compound; space group; case; measured; functional; average volume per atom [A^3/atom]
Mg3SiGe2N6; P31m; P31m ordering, 33% unlike pairs; -; PET-OMat-S (machine-learned potential); 12
WMoSi4; Cmme; +2% biaxial strain in the (010) plane; -; optB88-vdW; 14
GaB7N8; Imm2; under 0.5 GPa; -; r2SCAN+D4; 10
wurtzite ZnTe; -; -; volume 27.59 Å³/atom (diffraction); DFT-LDA; 27